Computed values

Calculations on omega-WB₂ (at 8 GPa) with RPBE yield a density of states N(E) averaged over approximately E_F ± 0.4 eV of 0.265 states/eV per atom.
Calculations on Ta3Mo3C4 (P3m1) with RPBE yield a density of states N(E) averaged over approximately E_F ± 0.4 eV of 0.478 states/eV per atom.
Calculations on AlB2-type NbB₂ (No. 191) (+0.5% uniaxial deformation along [1-100]) with DFT-PBE yield a volume of 9 Å³/atom.
With DFT-PBE, we obtain for lead titanium zirconium oxide (Pb₂TiZrO₆) (No. 25) (remark: doubtful: it includes the strain energy of another functional's geometry) an E_f of -2.4 eV/atom.
With MACE-MPA-0 (machine-learned potential), we obtain for barium lead tin oxide (BaPbSn₂O₆) (No. 25) a volume of 15 Å³/atom.
Calculations on SbF3 (Pm-3m) with DFT-PBE (remark: without LO-TO splitting) yield a maximum zone-center phonon frequency (no LO-TO splitting) of 131 1/cm.
Calculations on Cr3V2Si3 (Ibam) with DFT-PBE yield an E_f of -0.4 eV/atom.
With DFT-PBEsol, we obtain for scandium indium aluminum nitride (Sc₃InAl₂N₆) (No. 8) (remark: doubtful) an average ε_∞ of 8.568 and a polarization-averaged long-wavelength refractive index of 2.927.
With DFT-PBE, we obtain for rhombohedral BiFeO₃ (-0.5% isotropic strain within the (0001) plane) (remark: doubtful) a hole effective mass m_h* harmonically averaged over directions of 3.202 m0.
With LAK, we obtain for ordered Zn₀.₅Cd₀.₅O (No. 123) a calculated energy gap of 0.2 eV.
With MACE-MPA-0 (machine-learned potential), we obtain for AgCu4NiSn2 (Pm) (remark: without LO-TO splitting) a maximum zone-center phonon frequency (no LO-TO splitting) of 188 1/cm.
Calculations on InGa₂BN₄ (No. 156) with DFT-PBE yield a length of lattice vector a of 3.164 angstrom, a c lattice constant of 10.46 angstrom, a theoretical density of 5.882 g/cc and a mean distance to the closest neighbouring atom of 1.833 angstrom.
With DFT (LDA), we obtain for intermetallic Mn₂IrCo (No. 12) (at 5 GPa) (remark: not the ground state) a density of states N(E) averaged over approximately E_F ± 0.2 eV of 1.544 states/eV per atom, an average electron speed at the Fermi level of 2.807 10⁵ m/s and a largest local magnetic moment (spin contribution) of 0.001 μ_B.
With DFT-PBE, we obtain for HfSiC₂ (No. 186) ((0001) in-plane biaxial strain of +1.5%, no out-of-plane cell relaxation) (remark: without LO-TO splitting) a maximum zone-center phonon frequency (no LO-TO splitting) of 779 1/cm.
With DFT-PBEsol, we obtain for indium gallium aluminum arsenide (InGa₃Al₂As₆) (No. 156) (-0.5% isotropic strain within the (11-20) plane) a strain energy of 0.563 meV atom⁻¹ and a ⟨σ_∥⟩ (tension positive) of -0.709 GPa.
With DFT (LDA), we obtain for TaSbO₅ (No. 107) (remark: doubtful: it includes the strain energy of another functional's geometry) an E_f of -2.2 eV/atom.
Calculations on strontium manganese oxide (SrMn₂O₄) (No. 15) with WC (remark: doubtful: it includes the strain energy of another functional's geometry) yield an E_f of -2.2 eV/atom.
When VOCl (Pmmn) is measured, a = 3.3, b = 3.78, c = 7.91 Å (diffraction, on the paper's own axes). When unstrained VOCl (Pmmn) is measured, the density is 3.45 g/cm³ (X-ray density). With r²SCAN+D3(BJ), we obtain for VOCl (No. 59) (-1.6% isotropic strain within the (001) plane) a length of lattice vector a of 3.267 angstrom, a lattice constant b of 3.690 angstrom, a c lattice constant of 7.988 angstrom, a theoretical density of 3.531 g/cc, a mean distance to the closest neighbouring atom of 2.083 angstrom and a minimum first-shell distance around Cl of 2.360 angstrom.
With PET-OMat-S (machine-learned potential), we obtain for mercury manganese aluminum selenide (HgMnAl₄Se₈) (No. 216) (remark: not the ground state; without LO-TO splitting) a maximum zone-center phonon frequency (no LO-TO splitting) of 346 1/cm.
Calculations on intermetallic In₃Pb (No. 65) (in the In₃Ga lattice) with DFT-r2SCAN yield a density of states N(E) averaged over approximately E_F ± 0.2 eV of 0.401 states/eV per atom and an average electron speed at the Fermi level of 11.84 10⁵ m/s.
With DFT-PBEsol, we obtain for tantalum niobium carbide (TaNb₂C₃) (No. 12) (in the TaNb₂N₃ lattice) a density of states N(E) averaged over approximately E_F ± 0.4 eV of 0.481 states/eV per atom.
With DFT-r2SCAN, we obtain for tantalum tungsten nitride (Ta₅WN₃) (No. 8) (-1% isotropic strain within the (100) plane) a density of states N(E) averaged over approximately E_F ± 0.2 eV of 0.409 states/eV per atom, a strain energy of 4.609 meV atom⁻¹ and a ⟨σ_∥⟩ (tension positive) of -5.727 GPa.
As measured, VNi2Sn (Fm-3m) has a volume of 13.74 Å³/atom (diffraction). With DFT-PBE, we obtain for Heusler VNi₂Sn (No. 225) (remark: not the ground state) a volume of 14 Å³/atom.
With DFT-PBE, we obtain for LaSnAlTiO₆ (No. 216) (-2.4% uniaxial deformation along [001]) a hole effective mass m_h* harmonically averaged over directions of 0.578 m0.
With DFT-PBEsol, we obtain for HfZrCN (No. 11) (+3.38% shear, axes [100] and [010]) a mean distance to the closest neighbouring atom of 2.259 angstrom, a minimum first-shell distance around N of 2.247 angstrom and a longest N–neighbour distance in the first coordination sphere of 2.350 angstrom.
Calculations on indium gallium scandium nitride (InGaSc₂N₄) (No. 111) with HSEsol yield a calculated minimum direct band gap of 3.077 eV.
With DFT-PBE, we obtain for ordered Ga₀.₅In₀.₅N (No. 156) (remark: doubtful: the gap is so narrow that the bands may be inverted) a hole effective mass m_h* harmonically averaged over directions of 0.095 m0.
With PBE+U, we obtain for Fe2Tl2F7 (Imma) a net magnetic moment μ of 0.1 μB per atom.
With DFT-PBE, we obtain for ordered Sn₀.₅Ge₀.₂₅Si₀.₂₅ (No. 25) (remark: doubtful) a density of states N(E) averaged over approximately E_F ± 0.2 eV of 0.053 states/eV per atom.
Calculations on B2NP (R3m) with DFT-PBE yield a length of lattice vector a of 2.914 angstrom, a c lattice constant of 14.47 angstrom, a theoretical density of 3.118 g/cc, a mean distance to the closest neighbouring atom of 1.694 angstrom, a minimum first-shell distance around N of 1.584 angstrom and a longest N–neighbour distance in the first coordination sphere of 1.754 angstrom.
Calculations on barium lead zirconium oxide (Ba₄PbZr₅O₁₅) (No. 65) with BLYP yield a calculated minimum direct band gap of 3.348 eV.
Experiment gives AlAs (zincblende, F-43m) a smallest direct gap of 3.14 eV (300 K, transmission). With GW (G0W0 from PBEsol), we obtain for wurtzite AlAs a calculated minimum direct band gap of 2.524 eV.